DFT results

[PET-OMat-S (machine-learned potential)] monoclinic ordered Zr0.25Ti0.75Si0.75Ge0.25 (Pm), -4.5% biaxial strain in the (001) plane: mean atomic volume = 15.3 Å³ per atom
[LDA] monoclinic B2NSb (C2/m) (remark: doubtful: the cells may differ in a second way, such as a distortion that only some of them made, so their differences needn't come from the stated change): electronic DOS in a window of about ±0.2 eV centered on the Fermi energy = 0.080 states/eV per atom
[SevenNet-0 (machine-learned potential)] PdTaNbS6, two-dimensional (2D) nanosheet, +2% biaxial strain in its plane: ΔE vs. the undeformed cell = 7.200 meV/atom, mean normal membrane stress (tension positive) = 1.669 N/m
[PBEsol] trigonal zinc germanium nitride (ZnGeN2) (P3m1), +2.25% biaxial strain in the (0001) plane: ΔE vs. the undeformed cell = 12.01 meV/atom, average in-plane stress (σ_xx + σ_yy)/2 (tensile > 0) = 7.317 GPa
[PBE+U] triclinic Li2Ag3MnF8 (P1): magnetic moment per atom = 0.29 μB per atom
[HSE06@PBE] rhombohedral LuGa2AlS6 (R3), +1.5% biaxial strain in the (0001) plane: computed band gap = 2.02 eV
[r2SCAN+rVV10] rhombohedral CuBiAsCl (R3m): computed smallest direct gap = 0.887 eV
[rev-vdW-DF2] trigonal Ge2Sc2Te5 (P-3m1): ρ = 5.646 g/cm^3, mean nearest-neighbour distance = 2.917 Å, cell length a = 4.170 Å, c-axis length = 17.06 Å, average nearest-neighbor distance at the 6-coordinate Sc site = 2.953 Å
[MACE-MPA-0 (machine-learned potential)] LaGdV2O8 (I-4m2): mean atomic volume = 15.0 Å³ per atom
[AM05] monoclinic CoPd2NiGe4 (Pm), +2% biaxial strain in the (001) plane: electronic DOS in a window of about ±0.2 eV centered on the Fermi energy = 0.344 states/eV per atom
[PBEsol] wurtzite BeTe (P63mc), -0.75% uniaxial strain along [11-20]: computed smallest direct gap = 2.734 eV [observed: unstrained BeTe (F-43m): smallest direct gap = 4.1 eV (298 K)]
[PBE] ilmenite-type lithium tantalate (remark: without LO-TO splitting): highest-frequency Γ mode without LO–TO splitting = 768 cm-1
[GFN1-xTB (tight binding)] orthorhombic Ga3PAs2 (Imm2), -1.5% uniaxial strain along [001]: ΔE vs. the undeformed cell = 0.987 meV/atom, axial stress under uniaxial loading (tensile positive) = -0.885 GPa
[PBE] rock-salt PbSe (Fm-3m), at 1 GPa: mean atomic volume = 29.3 Å³ per atom [observed: PbSe (Fm-3m) at ambient pressure: volume = 28.67 Å³/atom (298 K, diffraction)]
[PBEsol] orthorhombic Ga2AlAs2Sb (Imm2), +2.25% uniaxial strain along [100]: mean atomic volume = 25.1 Å³ per atom
[PW91] tetragonal ordered Mn3Sn0.5Ge0.5C (P4/mmm): computed band gap = 0.00 eV
[PBE] monoclinic Ti2V2Si3Pd (Pm), -1% uniaxial strain along [001]: electronic DOS in a window of about ±0.2 eV centered on the Fermi energy = 0.771 states/eV per atom, ΔE vs. the undeformed cell = 0.599 meV/atom, axial stress under uniaxial loading (tensile positive) = -1.239 GPa
[HSE06+D3(BJ)] BiSbN2F2, two-dimensional (2D) nanosheet: computed smallest direct gap = 3.065 eV
[PBEsol] trigonal InAl5N6 (P3m1), at 20 GPa: ε(0) = 8.6
[PBE+D3(BJ)] trigonal LaIBr (P-3m1), P-3m1 order with 10% unlike pairs: E − E(P-6m2 ordering) = -2.005 meV/atom
[PBEsol] monoclinic Nb4Co7Cu (P2/m), +0.5% uniaxial strain along [001]: computed band gap = 0.00 eV
[PET-OMAD-S+D3(BJ) (machine-learned potential)] tetragonal NaAlTe2 (I4/mcm): isotropic shear modulus μ (Hill approximation) = 14.47 GPa, Young's modulus (Voigt–Reuss–Hill average) = 37.60 GPa, elastic stiffness c11 = 40.76 GPa, elastic stiffness c12 = 29.70 GPa, elastic stiffness c13 = 14.89 GPa, elastic stiffness c33 = 84.73 GPa
[WC] hexagonal ScPbAsBr2 (P-6m2) (remark: doubtful: it includes the strain energy of another functional's geometry): ΔH_f = -0.62 eV/atom
[PBE] GaGe2SbS5, two-dimensional (2D) nanosheet (remark: doubtful): IP = 5.17 eV
[LDA+U] CoZnO2 (P3m1), +0.75% biaxial strain in the (0001) plane (remark: not the ground state): maximum spin magnetic moment on a single atom = 2.728 μ_B
[PBE] Ta2Mo2S5Se3 (Pm), -1% biaxial strain in the (001) plane (remark: doubtful): electronic DOS in a window of about ±0.4 eV centered on the Fermi energy = 0.464 states/eV per atom
[MACE-MPA-0 (machine-learned potential)] InGa3O6 (R3): mean atomic volume = 10.7 Å³ per atom
[PBEsol] monoclinic Ag4PdNiSn2 (Pm), -1% biaxial strain in the (001) plane: electronic DOS in a window of about ±0.2 eV centered on the Fermi energy = 0.410 states/eV per atom, ΔE vs. the undeformed cell = 1.713 meV/atom, average in-plane stress (σ_xx + σ_yy)/2 (tensile > 0) = -1.247 GPa
[PBEsol] β-silicon nitride, +3.6% uniaxial strain along [1-100] (remark: doubtful): electron effective mass m* = 0.67 m_e [observed: Si3N4 (amorphous): electron mass = 0.5 m_e (film, approximate value)]
[GFN1-xTB (tight binding)] orthorhombic TaW2MoSe8 (Pmm2), +2% biaxial strain in the (010) plane: mean atomic volume = 19.4 Å³ per atom
[PBEsol] A15 Nb3Si (remark: doubtful: it includes the strain energy of another functional's geometry): ΔH_f = -0.42 eV/atom
[GLLB-SC] tetragonal ordered Hf0.5Zr0.25Ti0.25O2 (P-4m2), at 6 GPa: computed band gap = 4.28 eV